Calculated properties

Crystal & Space group & Functional & Bulk modulus B [GPa] & experiment \\
\hline
tetragonal WRuAl & I4mm & GGA-PBEsol & 244 & - \\
cubic magnesium germanide & - & r2SCAN meta-GGA & 57 & bulk modulus = 54.6 GPa (single crystal, from measured single-crystal elastic constants) \\